Q: What does RS-DDH give for rhombohedral SrCaNCl in R3m?
A: The theoretical smallest valence-to-conduction band gap at the same k-point is 3.638 eV.

Q: What does MS2 give for tetragonal NaAlTe2 in I-42d?
A: The theoretical smallest valence-to-conduction band gap at the same k-point is 2.944 eV.

Q: What does GGA-PBEsol give for tetragonal CsCl2 in I4/mmm (-1% uniaxial strain parallel to [100])?
A: The theoretical smallest valence-to-conduction band gap at the same k-point is 2.524 eV.

Q: What does DD-PBE0 give for HgZn2Te3 in P3m1 (+3.6% shear strain between [1-100] and [11-20])?
A: The theoretical smallest valence-to-conduction band gap at the same k-point is 0.681 eV.

Q: What does HSE give for Hf2GeTiO8 in Cmm2?
A: The theoretical smallest valence-to-conduction band gap at the same k-point is 3.793 eV.

Task: estimate the HISS result for orthorhombic Mg2CdZnTe2Se2 in Pmm2.
Answer: theoretical smallest valence-to-conduction band gap at the same k-point 2.508 eV

Task: estimate the HSE result for Al4NAs2Sb in I-4 (on the lattice of Ga4NAs2Sb).
Answer: theoretical smallest valence-to-conduction band gap at the same k-point 0.823 eV

Q: What does GGA-PBEsol give for Ba2ScBiO6 in R-3?
A: The theoretical smallest valence-to-conduction band gap at the same k-point is 1.941 eV.

Q: What does AK13 give for monoclinic sodium antimony disulfide in Pm?
A: The theoretical smallest valence-to-conduction band gap at the same k-point is 0.452 eV.
As measured, NaSbS2 (alloy, Fm-3m) has a smallest direct gap of 2.0 eV (film, optical absorption).

Q: What does MS-PBEl give for monoclinic Cd3PClI2 in Pm?
A: The theoretical smallest valence-to-conduction band gap at the same k-point is 1.599 eV.

Task: estimate the TPSS result for BaTiN2 in P4/nmm.
Answer: theoretical smallest valence-to-conduction band gap at the same k-point 0.867 eV

Task: estimate the RS-DDH result for rhombohedral BaSrTe2 in R-3m ([11-20] axis strained by +3%, remaining dimensions unchanged).
Answer: theoretical smallest valence-to-conduction band gap at the same k-point 3.295 eV

Task: estimate the HSE result for Cu2CdSnSSe3 in Cm.
Answer: theoretical smallest valence-to-conduction band gap at the same k-point 0.819 eV

Task: estimate the rVV10 result for γ-H4NBr in P4/nmm (+1.5% uniaxial strain along [100], other dimensions held).
Answer: theoretical smallest valence-to-conduction band gap at the same k-point 3.912 eV

Task: estimate the GGA-PBEsol result for calcium metagermanate perovskite in Pnma (-2.25% (100) biaxial strain, out-of-plane dimension fixed).
Answer: theoretical smallest valence-to-conduction band gap at the same k-point 2.987 eV

Q: What does DD-r2SCANH give for tetragonal InSbS4 in I-4?
A: The theoretical smallest valence-to-conduction band gap at the same k-point is 3.389 eV.

Task: estimate the GGA-PBEsol result for Zn3HfTi2N6 in C2/m.
Answer: theoretical smallest valence-to-conduction band gap at the same k-point 1.086 eV

Q: What does DD-r2SCANH give for monoclinic ZrSSe in P21/m?
A: The theoretical smallest valence-to-conduction band gap at the same k-point is 1.644 eV.

Task: estimate the r²SCAN result for orthorhombic Al3B2As5 in Imm2 ((100) in-plane biaxial strain of -3%).
Answer: theoretical smallest valence-to-conduction band gap at the same k-point 0.940 eV

Q: What does evGW0@PBEsol give for tetragonal CaPb2SnTe4 in P4/mmm (using the SrPb2SnTe4 cell parameters)?
A: The theoretical smallest valence-to-conduction band gap at the same k-point is 0.866 eV.

Task: estimate the WC+SOC result for tetragonal CaSnS2 in P4/mmm ((001) in-plane biaxial strain of +3%) (remark: doubtful: the gap is so narrow that the bands may be crossed or inverted).
Answer: theoretical smallest valence-to-conduction band gap at the same k-point 0.123 eV

Q: What does HSE give for trigonal Ca3Cd2Cu2As4 in P-3m1 ((11-20) in-plane biaxial strain of -0.75%)?
A: The theoretical smallest valence-to-conduction band gap at the same k-point is 0.967 eV, the strain-induced change in total energy is 0.930 meV atom⁻¹ and the mean in-plane stress σ_∥ (positive = tensile) is -0.923 GPa.

Q: What does HSE give for TiAuGa in F-43m (-2.4% biaxial strain in the (001) plane)?
A: The theoretical smallest valence-to-conduction band gap at the same k-point is 1.176 eV.

Q: What does r2SCAN0 give for orthorhombic GeSi2 in Imma?
A: The theoretical smallest valence-to-conduction band gap at the same k-point is 2.385 eV.

Q: What does LMBJ give for wurtzite cadmium selenide in P63mc ((10-10) in-plane biaxial strain of +2%)?
A: The theoretical smallest valence-to-conduction band gap at the same k-point is 1.844 eV.
Experiment gives unstrained CdSe (α, P63mc) a band gap of 1.74 eV (298 K).

Q: What does HSE give for orthorhombic Pb2ZnS3 in Immm (using the Pb2CdS3 cell parameters)?
A: The theoretical smallest valence-to-conduction band gap at the same k-point is 1.668 eV.

Q: What does GGA-PBEsol give for rhombohedral NaLi2As in R3m?
A: The theoretical smallest valence-to-conduction band gap at the same k-point is 0.296 eV.

Q: What does evGW0@PBEsol give for cubic SrPdF6 in Fm-3m (using the CaPdF6 cell parameters)?
A: The theoretical smallest valence-to-conduction band gap at the same k-point is 7.148 eV.

Task: estimate the PBEsol0 result for orthorhombic Al3NPAs in Imm2 (-3% (001) biaxial strain, out-of-plane dimension fixed).
Answer: theoretical smallest valence-to-conduction band gap at the same k-point 1.629 eV

Q: What does HSE give for In2Al2P3Sb in R3m (+2% biaxial strain in the (11-20) plane, other dimensions held)?
A: The theoretical smallest valence-to-conduction band gap at the same k-point is 0.851 eV, the strain-induced change in total energy is 10.12 meV atom⁻¹ and the mean in-plane stress σ_∥ (positive = tensile) is 3.094 GPa.

Q: What does HSE give for tetragonal Ba2OTe in P4/nmm?
A: The theoretical smallest valence-to-conduction band gap at the same k-point is 2.660 eV.
Experiment gives Ba2OTe (P4/nmm) an optical gap of 2.93 eV (for light polarised perpendicular to c, at an unstated temperature, by optical absorption, on a thin flake of a single crystal).

Q: What does GW (G₀W₀@PBE) give for 2H-CuAlO2 in P63/mmc?
A: The theoretical smallest valence-to-conduction band gap at the same k-point is 3.470 eV.